Within AM05, Sn2GeSiO8 in Cmm2 (+2% biaxial strain in the (001) plane) is found to have a mean atomic volume of 10.9 Å³/atom.
Co3Ir in Pmm2 was studied in DFT-r2SCAN, where its total magnetic moment per atom equals 1.45 μB/atom.
ScAl3N4 in Pm-3m (under 12 GPa pressure) was studied in DFT-PBE, where its total (electronic + ionic) dielectric constant equals 29.8. Experiment gives Al0.75Sc0.25N (wurtzite, P63mc) a static permittivity of 12.5 (film, along c, impedance spectroscopy).
Within DFT-PBE, La2YAlO6 in R-3 (remark: doubtful) is found to have an average electron effective mass of 3.21 mₑ.
Ag2NiSn in Pmn21 (-2.4% biaxial strain in the (010) plane) was studied in DFT-PBEsol, where its a equals 4.447 Å, its b-axis lattice constant equals 5.014 Å, its cell parameter along the c axis equals 5.722 Å, its density equals 10.23 g/cm3, its mean nearest-neighbour distance equals 2.729 Å and its shortest Ag–X distance (X in the first shell) equals 2.752 Å.
NiFe in P-6m2 (+1.5% shear strain between [1-100] and [0001]) was studied in optB88-vdW, where its N(E) within ~0.2 eV of EF equals 0.952 states/eV per atom, its Fermi-surface average of vF equals 3.098 10⁵ m/s, its spin polarization near the Fermi level equals -52.25 %, its maximum local spin moment equals 2.430 μB, its elastic strain energy equals 0.501 meV atom⁻¹ and its shear stress equals 0.958 GPa. In the lab, unstrained Fe0.5Ni0.5 (alloy, Fm-3m) shows an ordered moment of 2.54 μB (single crystal, for Fe, 300 K, disordered, neutron scattering).
Within WC, YAlN2 in P3m1 is found to have a hole conductivity effective mass (directional harmonic mean) of 1.881 mₑ.
HfOs in Pm-3m (-1% biaxial strain in the (111) plane) was studied in DFT-r2SCAN, where its N(E) within ~0.2 eV of EF equals 0.131 states/eV per atom.